Calculated properties

We ran r2SCAN meta-GGA on trigonal HfMo3N4 (P-3m1) (-4.5% equibiaxial strain in (0001), other strain components zero) and found that its average DOS within approximately ±0.2 eV of the Fermi level is 0.313 states/eV per atom, its elastic strain energy is 106.5 meV/atom and its average in-plane stress (tensile positive) is -40.78 GPa.
When CaMg14Nb (P-6m2) is calculated with r2SCAN+D3(BJ), the volume is 22.4 A^3/atom.
We ran PET-OMat-S (machine-learned potential) on monoclinic HfZrSnGeO8 (Pm) and found that its volume is 12.0 A^3/atom.
We ran PBE+U on tetragonal Ba2FeNbO6 (P4/mmm) (P4/mmm ordered phase, 67% dissimilar pairs) (remark: doubtful: it includes the strain energy of another functional's geometry) and found that its E_rel (reference: P4/mmm ordering, 33% unlike pairs) is -18.89 meV/atom.
When rhombohedral Cs2FCl (R-3m) (+2.4% (0001) biaxial strain) is calculated with HSE06@PBE, the computed Eg is 6.38 eV.
We ran PBE+D3(BJ) on trigonal ReSSe (P-3m1) and found that its lowest ω_opt(Γ) (< 0 if imaginary) is 24.65 cm-1.
When tetragonal NbP (I4_1md) (+1.5% (110) biaxial strain) is calculated with DFT (PBE), the lowest ω_opt(Γ) (< 0 if imaginary) is 174.3 cm-1.
We ran HSE06 hybrid DFT on an atomically thin sheet of ZrSe2 and found that its computed Eg is 1.01 eV.
When cubic perovskite KPbBr3 is calculated with DFT-LDA, the bulk modulus is 24 GPa.
We ran RPBE on monoclinic Co3NiCu2 (Cm) (+2% [010] uniaxial strain) and found that its average DOS within approximately ±0.2 eV of the Fermi level is 0.966 states/eV per atom, its spin polarization near EF is -65.85 % and its maximum spin magnetic moment on a single atom is 1.696 μB.
When hexagonal Ho3Ni2B3C3 (P6_3/m) is calculated with DFT (PBE), the formation enthalpy is -0.36 eV atom⁻¹.
We ran DFT (PBEsol) on orthorhombic K2AuAs (Cmcm) (+2% (001) biaxial strain) and found that its hole effective mass mh* harmonically averaged over directions is 1.426 m_0, its elastic strain energy is 3.205 meV/atom and its average in-plane stress (tensile positive) is 0.885 GPa.
When orthorhombic FeB (Pnma) (-1.5% (001) biaxial strain) is calculated with DFT (PBEsol), the volume is 7.6 A^3/atom. When unstrained FeB (Pnma) is measured, the volume is 8.23 Å³/atom (300 K, diffraction).
We ran DFT (PBEsol) on Sr2AlTaO6 (P4/mmm) (+1.5% biaxial strain in the (110) plane) and found that its volume is 12.3 A^3/atom.
We ran PET-OMat-S (machine-learned potential) on trigonal NbSi3C4 (P3m1) and found that its second-order elastic constant C44 is 58.87 GPa, its ν (Hill average) is 0.274, its longitudinal wave velocity of the polycrystalline aggregate is 9.047 km s⁻¹, its vt (polycrystal) is 5.049 km s⁻¹ and its Debye temperature from elastic constants is 742.1 K.
When tetragonal Cu2CN2 (I4/mmm) is calculated with vdW-DF-cx, the electron effective mass is 0.61 m_0.